Calculated properties

ε-InSe (P-6m2), neutral O interstitial, 32-atom cell by HSE06 -> calculated widest band gap in the vicinity of the Fermi level 1.169 eV, calculated gap between the highest occupied and lowest unoccupied levels 1.169 eV; vs observed: undoped InSe (P-6m2): band gap 1.31 eV (4 K, near-band-edge photoluminescence peak)
Zn₃Cd₂MgO₆ (No. 8), Cd_{Zn}× (site 1 of 3), 36 atoms/cell by r2SCAN -> calculated widest band gap in the vicinity of the Fermi level 0.877 eV, calculated gap between the highest occupied and lowest unoccupied levels 0.877 eV
cubic potassium tantalum oxide by HSEsol -> calculated widest band gap in the vicinity of the Fermi level 3.480 eV, calculated gap between the highest occupied and lowest unoccupied levels 3.480 eV; vs observed: band gap 3.42 eV
ordered Ge₀.₅Si₂.₅N₄ (No. 6) by BLYP+D3(BJ) -> calculated widest band gap in the vicinity of the Fermi level 4.005 eV, calculated gap between the highest occupied and lowest unoccupied levels 4.005 eV
LaSi2TaO8 (I-4m2), In substituting for Si (site 2 of 2), 1 in 6 by AM05 -> calculated widest band gap in the vicinity of the Fermi level 2.023 eV, calculated gap between the highest occupied and lowest unoccupied levels 0.000 eV
rock-salt calcium monoselenide (No. 225), Te_{Se}, substituted fraction x = 1/16 by r2SCAN -> calculated widest band gap in the vicinity of the Fermi level 2.462 eV, calculated gap between the highest occupied and lowest unoccupied levels 2.462 eV; vs observed: undoped CaSe (NaCl type, Fm-3m): band gap 3.85 eV (single crystal, 2 K, indirect, X conduction band to Gamma valence band)
ordered Hf₀.₅Zr₀.₂₅Ti₀.₂₅S₂, sheet by HSE06 -> calculated widest band gap in the vicinity of the Fermi level 1.512 eV, calculated gap between the highest occupied and lowest unoccupied levels 1.512 eV
ordered Mg₀.₅Zn₀.₅Cl₂ (No. 10), Mg_{Zn}×, 24 atoms/cell by PBE+D3(BJ) -> calculated widest band gap in the vicinity of the Fermi level 4.567 eV, calculated gap between the highest occupied and lowest unoccupied levels 4.567 eV
Al₂YLaO₆ (No. 44) by HSE06+D3(BJ)-ATM -> calculated widest band gap in the vicinity of the Fermi level 5.752 eV, calculated gap between the highest occupied and lowest unoccupied levels 5.752 eV
ordered Ge₀.₇₅Si₀.₂₅O₂ (No. 5), Oᵢ×, 24 atoms/cell by r2SCAN -> calculated widest band gap in the vicinity of the Fermi level 3.601 eV, calculated gap between the highest occupied and lowest unoccupied levels 3.601 eV
CsLaS2 (R-3m), Hf substituting for La, 1 in 7 by HSE06 -> calculated widest band gap in the vicinity of the Fermi level 2.820 eV, calculated gap between the highest occupied and lowest unoccupied levels 0.000 eV, net μ_spin per cell 1 Bohr magnetons, maximum local spin moment 0.313 Bohr magnetons
lithium hexafluoroaurate (LiAuF₆) (No. 148), Cd_{Au}, substituted fraction x = 1/4 by HSE06 -> calculated widest band gap in the vicinity of the Fermi level 2.016 eV, calculated gap between the highest occupied and lowest unoccupied levels 0.590 eV, net μ_spin per cell 3 Bohr magnetons, maximum local spin moment 0.411 Bohr magnetons
tungsten disulphide (WS₂), vanadium atom occupying a tungsten lattice site in a sheet, biaxial strain ε∥ = +0.5%, V doping level 14.3% by HSE06 -> calculated widest band gap in the vicinity of the Fermi level 1.157 eV, calculated gap between the highest occupied and lowest unoccupied levels 0.351 eV, net μ_spin per cell 1.002 Bohr magnetons, maximum local spin moment 0.744 Bohr magnetons
ZnCd₂Te₃ (No. 119), Mn_{Zn}, substituted fraction x = 1/5 by PBE0 -> calculated widest band gap in the vicinity of the Fermi level 2.505 eV, calculated gap between the highest occupied and lowest unoccupied levels 2.505 eV, maximum local spin moment 4.427 Bohr magnetons
Al₂GaF₉ (No. 65) by rSCAN -> calculated widest band gap in the vicinity of the Fermi level 7.072 eV, calculated gap between the highest occupied and lowest unoccupied levels 7.072 eV
ordered LiTa₀.₅Nb₀.₅O₃ (No. 146) by PBE -> calculated widest band gap in the vicinity of the Fermi level 3.493 eV, calculated gap between the highest occupied and lowest unoccupied levels 3.493 eV
ordered W₀.₅Mo₀.₅Se₂ (No. 187), Sb_{Se} (next to 3 W), substituted fraction x = 1/16 by PBE+D3(BJ) -> calculated widest band gap in the vicinity of the Fermi level 0.663 eV, calculated gap between the highest occupied and lowest unoccupied levels 0.000 eV; vs observed: W0.5Mo0.5Se2 (monolayer, P63/mmc): optical gap 1.57 eV (monolayer, 300 K, photoluminescence)
ordered In₀.₇₅Ga₀.₂₅Se₀.₇₅S₀.₂₅, Pb_{In} (next to 1 In, 1 S and 2 Se) in a sheet, Pb doping level: 16.7% by rev-vdW-DF2 -> calculated widest band gap in the vicinity of the Fermi level 0.633 eV, calculated gap between the highest occupied and lowest unoccupied levels 0.000 eV
wittichenite BiCu₃S₃, Ge_{Bi}, substituted fraction x = 1/4 by PBE -> calculated widest band gap in the vicinity of the Fermi level 0.742 eV, calculated gap between the highest occupied and lowest unoccupied levels 0.000 eV; vs observed: undoped BiCu3S3 (P212121): optical gap 1.4 eV (direct forbidden Tauc fit, optical absorption)
Sc4In3N7 (C2/m), Pb substituting for In (site 1 of 2), 16.7% Pb by optB86b-vdW -> calculated widest band gap in the vicinity of the Fermi level 0.917 eV, calculated gap between the highest occupied and lowest unoccupied levels 0.000 eV
CdPbSeTe (No. 160), V_{Cd}×, 28 atoms/cell by SCAN -> calculated widest band gap in the vicinity of the Fermi level 0.547 eV, calculated gap between the highest occupied and lowest unoccupied levels 0.000 eV
manganite (HMnO₂) by mBJ (remark: not the ground state) -> calculated widest band gap in the vicinity of the Fermi level 1.299 eV, calculated gap between the highest occupied and lowest unoccupied levels 1.299 eV
ordered Cs₀.₅Rb₀.₅NiCl₃ (No. 187), Fᵢ×, 30 atoms/cell by r2SCAN -> calculated widest band gap in the vicinity of the Fermi level 1.389 eV, calculated gap between the highest occupied and lowest unoccupied levels 0.107 eV
Ga4TeSe2S (P2/m), Cl substituting for Te, 12.5% Cl by PBE+D3(BJ) (remark: doubtful) -> calculated widest band gap in the vicinity of the Fermi level 0.682 eV